Simulation summary

r²SCAN predicts that the gadolinium copper oxide Gd3CuO6 in Cmc21, No. 36 (remark: the magnetic order is undecided) has a largest atom-resolved magnetic moment of 6.86 Bohr magnetons, a Js of 1.61 T and an E(lowest non-FM order) − E(FM) of -24 meV per magnetic atom. r²SCAN predicts that CoSb2O6 in P42/mnm has a largest atom-resolved magnetic moment of 2.56 Bohr magnetons, a Js of 0.00 T and an E(lowest non-FM order) − E(FM) of -6 meV per magnetic atom. When CoSb2O6 (P42/mnm) is measured, the ordered moment is 3.3 μB (powder, for Co, neutron diffraction). r2SCAN+U gives BaMoP2O8 in P-1, No. 2 a largest atom-resolved magnetic moment of 1.11 Bohr magnetons, a Js of 0.00 T and an E(lowest non-FM order) − E(FM) of -4 meV per magnetic atom. Measurements on BaMoP2O8 (C2/m) find an ordered moment of 1.42 μB (for Mo, with a calculated covalent form factor, at 1.5 K, by neutron diffraction, on a powder). r²SCAN gives ZrNi4Sn in F-43m a largest atom-resolved magnetic moment of 0.21 Bohr magnetons, a Js of 0.09 T, a magnitude of the spin polarisation of the Fermi-level density of states of 24 % and an E(lowest non-FM order) − E(FM) of 5 meV per magnetic atom. r²SCAN predicts that the V-Mo-Mn compound V4MoMn in P4/mmm, No. 123 has a largest atom-resolved magnetic moment of 2.16 Bohr magnetons, a Js of 0.00 T and a magnitude of the spin polarisation of the Fermi-level density of states of 0.00 %. r2SCANh predicts that the strontium copper zinc oxide Sr7Cu16ZnO24 in Cm, No. 8 has a largest atom-resolved magnetic moment of 0.63 Bohr magnetons, a Js of 0.00 T and an E(lowest non-FM order) − E(FM) of -159 meV per magnetic atom. r²SCAN gives the Mn-Pd-Ga compound Mn3Pd12Ga in P4/mmm, No. 123 (remark: the magnetic order is undecided) a largest atom-resolved magnetic moment of 4.19 Bohr magnetons, a Js of 0.73 T, a magnitude of the spin polarisation of the Fermi-level density of states of 26 % and an E(lowest non-FM order) − E(FM) of 4 meV per magnetic atom. r²SCAN predicts that the lanthanum gold germanide La4AuGe3 in Pmm2, No. 25 (remark: the magnetic order is undecided) has a largest atom-resolved magnetic moment of 0.14 Bohr magnetons, a Js of 0.03 T and a magnitude of the spin polarisation of the Fermi-level density of states of 3 %.